Calculated properties

| Crystal | Space group | Case | Method | Result | experimental value |
|---|---|---|---|---|---|
| NbTaAl6 | Cmmm | - | r2SCAN | cell volume per atom 15.7 Å³/atom | - |
| monoclinic WO3 | P21/c | - | PET-OMAD-S (machine-learned potential) | cell volume per atom 13.7 Å³/atom | volume 13.24 Å³/atom (diffraction) |
| fluorite-type PtAl<sub>2</sub> | Fm-3m | +1% isotropic strain within the (001) plane | RPBE | cell volume per atom 18.1 Å³/atom | unstrained PtAl2 (Fm-3m): volume 17.20 Å³/atom (diffraction) |
| Cd<sub>2</sub>CrO<sub>4</sub> | I4/mmm | - | PET-OMat-S (machine-learned potential) | incompressibility 150 GPa | - |
| HgO | P3<sub>2</sub>21 | -0.75% isotropic strain within the (0001) plane | PBE+D3(BJ) | cell volume per atom 16.8 Å³/atom | unstrained HgO (Imm2): volume 16.13 Å³/atom (diffraction) |
| Li<sub>3</sub>Hg | Pm-3m | with the lattice vectors of Ag<sub>3</sub>Hg | PBEsol | C<sub>44</sub> 20.70 GPa; Poisson's ratio ν<sub>H</sub> in the Hill approximation 0.272; polycrystalline longitudinal elastic wave velocity v<sub>l</sub> 2.804 km/s; speed of sound (shear waves, polycrystal) 1.570 km/s; Debye temperature Θ<sub>D</sub> from the average sound velocity 200.0 K | - |
| SnSiGe2 | P-4m2 | +2.4% uniaxial strain along [001] | HSE06 | calculated energy gap 0.36 eV | - |
| SnGe<sub>5</sub>Se<sub>2</sub>Te<sub>4</sub> | Cm | +2% [001] uniaxial strain | PBE | hole effective mass (harmonic mean over directions) 0.231 m_e; ΔE vs. the undeformed cell 2.093 meV atom⁻¹; uniaxial tensile stress (negative in compression) 1.193 GPa | - |
| SnGe | Fmmm | +3% isotropic strain within the (001) plane | PBE | cell volume per atom 24.6 Å³/atom | - |
| KNaCoO<sub>2</sub> | Cccm | - | r2SCAN | magnetic moment per atom 0.00 Bohr magnetons per atom | - |
| h-BN | P6<sub>3</sub>/mmc | -1.5% isotropic strain within the (0001) plane | GW (G0W0@PBE) | calculated energy gap 5.28 eV | unstrained BN (hexagonal, P63/mmc): band gap 6.0 eV |
| PdNi<sub>2</sub> | P6<sub>3</sub>/mmc | at p = 2.5 GPa | PBEsol | dilatation ΔV/V -1.219 % | - |